scheelite LaNbO$_{4}$, under biaxial strain of -0.8% in the (001) plane; PBEsol; static k value: 18.4; vs measured: unstrained LaNbO4 (C2/c): static permittivity = 19.3 (ceramic, at microwave frequency)
orthorhombic ordered Ga$_{0.5}$Al$_{1.5}$NBi (Cmm2); r2SCAN+D3(BJ)+SOC; average volume per atom: 19.6 Å³ per atom
hexagonal FeGe, uniaxially strained by -3.6% along [1$\bar{1}$00], zero transverse strain; PBEsol (remark: without LO-TO splitting); highest-frequency Γ mode without LO–TO splitting: 381 cm^-1; vs measured: unstrained FeGe (cubic B20, P213): highest zone-centre phonon = 290 cm⁻¹ (single crystal, far-infrared reflectivity)
cubic Li$_{3}$SbS$_{4}$ (P$\bar{4}$3m); HSE06; theoretical energy gap: 2.30 eV
Ba2Sr4ZrO8 (I4/mmm); PBEsol; ΔH$_{f}$: -2.90 eV per atom
Ru2CuNi (Pmm2); r2SCAN; mass per unit volume: 10.86 g/cm^3; ⟨d$_{NN}$⟩: 2.528 Å; a-axis lattice constant: 2.658 Å; lattice parameter b: 3.636 Å; cell length c: 5.131 Å; average of the 12 shortest interatomic distances from the Cu site: 2.596 Å
BaTeF6 (C2/m); HSE06 (remark: doubtful); lowest zone-centre optic mode frequency (negative when imaginary): -73.94 cm^-1
trigonal In$_{4}$NAs$_{3}$ (P3m1), 1.5 GPa; GFN1-xTB (tight binding) (remark: without LO-TO splitting); highest-frequency Γ mode without LO–TO splitting: 434 cm^-1